Calculated properties

Within r²SCAN, the ruthenium nitride RuN (F$\bar{4}$3m, cubic) is found to have a formation enthalpy of 0.2 eV/atom. Within r²SCAN, cubic Laves phase LuCo2 (Fd-3m) is found to have a maximum on-site magnetic moment of 1.50 μB, a saturation magnetic polarisation J$_s$ of 0.58 T, an absolute spin polarisation at the Fermi level of 69 % and an energy of the lowest non-ferromagnetic order relative to the ferromagnetic state of 63 meV per magnetic atom. Within HSE06, AlSiP$_3$ (Pnma, orthorhombic) is found to have a calculated E$_{gap}$ of 0.9 eV. Within r²SCAN, the copper tin phosphide Cu$_4$SnP$_{10}$ (R3m, rhombohedral) is found to have a bulk elastic modulus of 66 GPa. AgSb$_2$F$_{12}$ (P$\bar{1}$, triclinic) was studied in r2SCAN+rVV10, where its atomic volume equals 14 A^3/atom. Measurements on it find a volume of 14.65 Å³/atom (diffraction). Within r²SCAN, post-titanite CaGe$_2$O$_5$ is found to have a formation enthalpy of -2.3 eV/atom. Within AFQMC on cohesion (against r2SCAN), rock-salt SrSe (Fm$\bar{3}$m, cubic) is found to have a cohesive energy correction ΔE$_{coh}$ from AFQMC of -0.02 eV/atom. The (102) facet of Sr$_2$Cu$_2$CoO$_2$S$_2$ (I4/mmm, tetragonal) was studied in r²SCAN, where its surface formation energy equals 0.8 J/m2. Within r²SCAN, the nickel boride Ni$_4$B$_3$ (Pnma, orthorhombic) is found to have a net magnetization of 0.0 μB/atom. Within r²SCAN, Ba2Cu3O5 (Cmmm) is found to have a formation enthalpy of -1.6 eV/atom. LiGaSi$_2$O$_6$ clinopyroxene (C2/c, monoclinic) was studied in derived from r2SCAN and from the RPA on formation and cohesion (on r2SCAN's orbitals), where its formation energy difference (RPA − DFT) equals -0.05 eV/atom. CaAg$_4$Ga$_2$ intermetallic (I4/mmm, tetragonal) was studied in r²SCAN, where its formation enthalpy equals -0.2 eV/atom. The (135) facet of titanium gallium antimonide Ti$_{10}$Ga$_3$Sb$_3$ (Fmm2, orthorhombic) was studied in r²SCAN, where its surface formation energy equals 1.7 J/m2. Within r²SCAN, the tantalum vanadium carbide Ta$_2$V$_3$C$_4$ (C2/m, monoclinic) is found to have a mass per unit volume of 9.76 g cm⁻³, an E$_{compound}$ − E$_{competing}$ phases of 88 meV atom⁻¹, an E$_{coh}$ of 7.30 eV/atom and a total density of states (TDOS) at E$_F$ of 0.41 per eV per atom. Within r2SCAN+DMFT at 600 K with a fixed double counting, paramagnetic, ScCoGa$_4$ intermetallic (Cmcm, orthorhombic) (double counting: fixed, bands: r2scan, kelvin: 600) is found to have an energy gap from paramagnetic DMFT of 0.0 eV and a mass enhancement m*/m from DFT+DMFT of 1.14. cubic CsCaCl$_3$ was studied in r2SCAN+rVV10, where its atomic volume equals 31 A^3/atom.